YMoSi (space group P4/nmm), on the lattice of YMnSi by GGA-PBEsol → calculated energy gap 0.00 eV
beta-Sn$_{3}$N$_{4}$, (0001) plane strained biaxially by +3% by r2SCAN+D3(BJ) → volume 17.2 Å^3/atom
cubic perovskite LaAlO$_{3}$, +2% uniaxial strain parallel to [110] by SCAN → calculated energy gap 3.74 eV; vs experiment: unstrained LaAlO3 (perovskite, R-3c): band gap 5.6 eV
RuCo (space group P2/m) by GGA-PBE → volume 12.3 Å^3/atom
Cu2GaAlO4 (space group P-3m1) by GGA-PBEsol → electron effective mass 0.55 m₀
half-Heusler LuPtBi by GGA-PBE → electronic density of states near the Fermi level (within about 0.2 eV) 0.077 states/eV per atom
Ni$_{2}$CuIn (space group F$\bar{4}$3m, no. 216) by r²SCAN → calculated energy gap 0.00 eV
ordered In$_{0.5}$Ga$_{0.5}$P (space group Pmn2$_{1}$, no. 31) by GGA-PBEsol → calculated energy gap 0.98 eV; vs experiment: In0.5Ga0.5P (alloy, F-43m): band gap 1.85 eV (direct)
CsTlF$_{3}$ (space group Fm$\bar{3}$m, no. 225) by LDA → volume 20.3 Å^3/atom
ordered Sn$_{0.5}$Ge$_{0.5}$Se$_{2}$ (space group P$\bar{3}$m1, no. 164) by LDA → volume 22.9 Å^3/atom
NbCo$_{2}$ (space group P$\bar{3}$m1, no. 164) by GGA-PBEsol → electronic density of states at the Fermi level N(E$_{F}$) 1.113 states/eV per atom, average v$_{F}$ 3.048 10⁵ m/s, electron spin polarization in an energy window around E$_{F}$ -48.87 %, largest local magnetic moment (spin contribution) 1.469 Bohr magnetons
2H-WSe$_{2}$, (0001) plane strained biaxially by -0.5% by PBE+D3(BJ) → energy relative to the unstrained structure 0.771 meV atom⁻¹, avg. in-plane stress (+ = tension) -1.189 GPa
ordered K$_{0.5}$Na$_{0.5}$I (space group R$\bar{3}$m, no. 166) by PET-MAD-S 1.6 (machine-learned potential) → second-order elastic constant C$_{44}$ 11.67 GPa, Poisson's ratio (Voigt–Reuss–Hill average) 0.259, speed of sound (longitudinal, polycrystalline) 2.782 km s⁻¹, aggregate shear-wave velocity V$_{S}$ 1.587 km s⁻¹, Debye temperature (elastic) 155.8 K
w-BN, +2% uniaxial strain parallel to [1$\bar{1}$00] by GFN1-xTB (tight binding) → calculated minimum direct band gap 9.127 eV; vs experiment: BN (hexagonal (h-BN), P63/mmc): smallest direct gap 6.4 eV (film, 300 K, photocurrent spectroscopy)
MnAuSb (space group P4/nmm, no. 129) by LDA (remark: not the ground state) → crystal density 10.76 g/cm^3, average nearest-neighbor distance 2.606 Å, a-axis lattice constant 4.609 Å, lattice parameter c 5.429 Å, average distance from the Mn site to its 10 nearest neighbors 2.867 Å
Cd3SO6 (space group P21/m) by HSE06@PBE → calculated energy gap 1.62 eV
anatase (TiO$_{2}$), under an applied pressure of 10 GPa by GGA-PBE → calculated minimum direct band gap 2.454 eV; vs experiment: TiO2 (anatase, I41/amd) at ambient pressure: smallest direct gap 3.5 eV
PbWO$_{5}$ (space group I4mm, no. 107) by LAK → calculated energy gap 0.99 eV
ordered Ge$_{0.75}$Sn$_{0.25}$ (space group P3m1, no. 156) by GGA-PBE → volume 27.0 Å^3/atom
ordered Al$_{0.25}$In$_{0.75}$P (space group P$\bar{4}$3m, no. 215) by GGA-PBEsol → softest optical mode frequency at q = 0 (negative if unstable) 64.08 cm^-1
Cd$_{2}$B$_{2}$O$_{5}$ (space group P$\bar{1}$, no. 2), (010) plane strained biaxially by +0.5% by GGA-PBE → calculated energy gap 2.42 eV
Cd2Zn3S3Se2 (space group R3m), +3% uniaxial strain along [0001], other dimensions held by LDA → calculated energy gap 1.12 eV
ordered WS$_{1.5}$Se$_{0.5}$ (space group P3m1, no. 156) by rev-vdW-DF2 → enthalpy of formation -0.59 eV per atom
VO$_{2}$ (space group I4/m, no. 87), opposite spins on successive (001) layers by GGA-PBE (remark: doubtful: the average over energy may be far from the value at the Fermi level itself, and can even change the other way) → electronic density of states near the Fermi level (within about 0.4 eV) 0.612 states/eV per atom